Simulation summary

Pt5Se8Te2 in P3m1 was studied in r²SCAN+D3(BJ), where its density of states within about 0.4 eV of the Fermi level equals 0.290 states/eV per atom.

Within DFT-LDA, Cu1 P1 Se1 in Pnma is found to have a density of states within about 0.4 eV of the Fermi level of 0.213 states/eV per atom.

Within HSE12s, O substituting for N in V4In2CN in P-3m1 (1 in 4) (remark: doubtful: the cells may differ in a second way, such as a distortion that only some of them made, so their differences needn't come from the stated change) is found to have a density of states within about 0.4 eV of the Fermi level of 0.428 states/eV per atom.

An indium dopant on an iridium site (site 2 of 2) in Al16 Ir7 Ti6 in Fm-3m (1 in 7) was studied in HSE06 hybrid DFT, where its density of states within about 0.4 eV of the Fermi level equals 0.205 states/eV per atom.

A tungsten dopant on a titanium site in r-TiAl$_2$ (1 in 8) was studied in rev-vdW-DF2, where its density of states within about 0.4 eV of the Fermi level equals 0.495 states/eV per atom.

Within HSE06 hybrid DFT, a neutral vacant nitrogen site in ordered Sc$_{4.5}$Al$_{1.5}$N in P-3m1 (28-atom cell) is found to have a density of states within about 0.4 eV of the Fermi level of 0.721 states/eV per atom.

Within BEEF-vdW, a bismuth dopant on a germanium site (site 1 of 3) in ordered Zr$_{0.5}$Ti$_{0.5}$NiGe$_2$ in P4mm (1 in 16) is found to have a density of states within about 0.4 eV of the Fermi level of 0.689 states/eV per atom.

Within GFN1-xTB (tight binding), a neutral vacant molybdenum site in Chevrel-phase Mo$_6$BiSe$_8$ (30-atom cell) is found to have a density of states within about 0.4 eV of the Fermi level of 0.800 states/eV per atom.

A neutral vacant silicon site in Cu1 Si1 Y1 in P4/nmm (24-atom cell) was studied in optPBE-vdW, where its density of states within about 0.4 eV of the Fermi level equals 0.483 states/eV per atom.

Within r²SCAN+rVV10, an aluminum dopant on a silicon site in Co1 Pd1 Si1 in P4/nmm (1 in 8) is found to have a density of states within about 0.4 eV of the Fermi level of 0.628 states/eV per atom, a spin polarisation near the Fermi level of -61.02 %, a net spin moment of the cell of 6.179 μB and a largest spin moment on one atom of 1.180 μB.

A lead dopant on a tin site (site 2 of 3) in Ir1 La2 Ni3 Sn4 in C222 (1 in 12) was studied in HSE06 hybrid DFT, where its density of states within about 0.4 eV of the Fermi level equals 0.501 states/eV per atom.

Within HSE06 hybrid DFT, Ga1 Nb5 Sn2 in C2/c is found to have a density of states within about 0.4 eV of the Fermi level of 0.477 states/eV per atom.

S6 Sn2 Ti1 in P-31m was studied in r²SCAN+D3(BJ) (remark: doubtful: the average over energy may be far from the value at the Fermi level itself, and can even change the other way), where its density of states within about 0.4 eV of the Fermi level equals 0.106 states/eV per atom.

Within HSE06 hybrid DFT, an aluminum dopant on a gallium site in Ga1 La1 Pd2 in R-3m (1 in 8) is found to have a density of states within about 0.4 eV of the Fermi level of 0.436 states/eV per atom.

Within optB88-vdW, SrZn4Ge3 in P4/mmm is found to have a density of states within about 0.4 eV of the Fermi level of 0.222 states/eV per atom.

Within SG4, Pd3 Se3 Te1 in Cm is found to have a density of states within about 0.4 eV of the Fermi level of 0.516 states/eV per atom.

Within r²SCAN+SOC, a gold dopant on a silver site in Ag1 Bi6 Pt1 in R-3 (1 in 4) (remark: doubtful) is found to have a density of states within about 0.4 eV of the Fermi level of 0.508 states/eV per atom.

Neutral antisite scandium on the silver sublattice in Ag1 Pd2 Sc2 in P4/mbm (30-atom cell) was studied in BEEF-vdW, where its density of states within about 0.4 eV of the Fermi level equals 0.743 states/eV per atom.

D03 Fe$_3$Ga was studied in DFT-LDA, where its density of states within about 0.4 eV of the Fermi level equals 1.108 states/eV per atom, its spin polarisation near the Fermi level equals -26.10 % and its largest spin moment on one atom equals 2.377 μB. In the lab, it shows an ordered moment of 2.5 μB (for Fe).

Within r²SCAN+D3(BJ), a neutral vacant fluorine site (2-fold site) in F6 H1 Pd1 in C2/m (32-atom cell) is found to have a density of states within about 0.4 eV of the Fermi level of 0.526 states/eV per atom.

Within DFT (PBEsol), a neutral vacant carbon site (site 2 of 3) in C3 Nb3 Ti1 in R3m (28-atom cell) is found to have a density of states within about 0.4 eV of the Fermi level of 0.476 states/eV per atom.

An iron dopant on a ruthenium site in Al5 Mo2 Ru1 in P4/mmm (1 in 4) was studied in r2SCAN meta-GGA (remark: doubtful: the cells may be in different spin or electronic states, so their differences needn't come from the stated change), where its density of states within about 0.4 eV of the Fermi level equals 0.532 states/eV per atom.

Within DFT (PBEsol), full-Heusler MnFe$_2$Si is found to have a density of states within about 0.4 eV of the Fermi level of 0.822 states/eV per atom and a largest spin moment on one atom of 2.430 μB.

AlB2-type yttrium disilicide was studied in PBEsol+SOC, where its density of states within about 0.4 eV of the Fermi level equals 0.523 states/eV per atom.

Within SOGGA, a bismuth dopant on an antimony site in La5 Ni2 Sb1 in Fmmm (1 in 4) is found to have a density of states within about 0.4 eV of the Fermi level of 1.248 states/eV per atom.

Neutral antisite rhodium on the gold sublattice in Au1 Nb1 Rh1 in I4mm (27-atom cell) was studied in HSE06 hybrid DFT, where its density of states within about 0.4 eV of the Fermi level equals 0.416 states/eV per atom.

Al1 Co1 Ni1 Ti1 in F-43m was studied in r2SCAN meta-GGA (remark: doubtful: a missing or small moment may come from starting with too little spin, or none), where its density of states within about 0.4 eV of the Fermi level equals 0.855 states/eV per atom.

Mg1 Sn2 Y1 in I-42m was studied in TM, where its density of states within about 0.4 eV of the Fermi level equals 0.289 states/eV per atom.

Within DFT-LDA, Au1 Ba1 Mg2 in R3m is found to have a density of states within about 0.4 eV of the Fermi level of 0.734 states/eV per atom.

Within r²SCAN+D3(BJ), a neutral vacant zinc site (next to 3 Sc and 6 Zn) in Sc1 Zn2 in P-62m (27-atom cell) is found to have a density of states within about 0.4 eV of the Fermi level of 0.545 states/eV per atom.

Within r²SCAN+rVV10, Ge8 Ni3 Pd1 Pt4 in Cm is found to have a density of states within about 0.4 eV of the Fermi level of 0.282 states/eV per atom.

Within HSE06 hybrid DFT, a neutral vacant tungsten site in Ni2 Ru1 W1 in P4/mmm (32-atom cell) is found to have a density of states within about 0.4 eV of the Fermi level of 0.495 states/eV per atom.